First-principles data

Crystal; Symmetry; Case; Theory; Result; measured
Rh₂TiSn; #139; -; r2SCAN; V/N 15.5 Å³/atom; -
monoclinic Cu2GeS3; Cc; -; MS2; V/N 18.2 Å³/atom; -
c-Zr₃N₄; -; -; PBE; V/N 11.1 Å³/atom; volume = 10.94 Å³/atom (diffraction)
Hf₂SnC MAX phase; -; -; optB88-vdW; enthalpy of formation -0.79 eV/atom; -
CoPS3; C2/m; -; PBE0; Debye temperature T_D 241 K; -
A-type Ce₂O₃; -; -; rVV10; "cell length a 3.867 Å; cell length c 6.089 Å"; a = 3.889, c = 6.054 Å (La2O3 type)
AsSeI; P21/c; on the r2SCAN+rVV10 structure; HSE06; calculated band gap 2.04 eV; -
hcp Y; P63/mmc; -; PBEsol; "v_L 4.07 km s⁻¹; shear-wave speed 2.38 km s⁻¹; Debye temperature T_D 249 K"; longitudinal speed of sound = 4280 m/s (α), transverse speed of sound = 2420 m/s (α), Debye temperature = 244.4 K (α, 0 K, calorimetric)
cubic SiAs₂; -; -; HSE06+D3; cell length a 5.928 Å; a = 6.023 Å (diffraction)
ScCl₃; #148; -; PBE; enthalpy of formation -2.18 eV/atom; formation enthalpy = -925.1 kJ/mol (298 K)
Ti5Si3; P63/mcm; -; revPBE+D3; "C33 310 GPa; C44 111 GPa; C66 99.4 GPa"; C33 = 268 GPa (hexagonal Ti5Si3, 298 K), C44 = 93 GPa (hexagonal Ti5Si3, 298 K), C66 = 89.3 GPa (single crystal, rectangular parallelepiped resonance)
Na₂ZnSn₂S₆; #43; -; optB88-vdW; V/N 25.6 Å³/atom; volume = 25.28 Å³/atom (293 K, diffraction)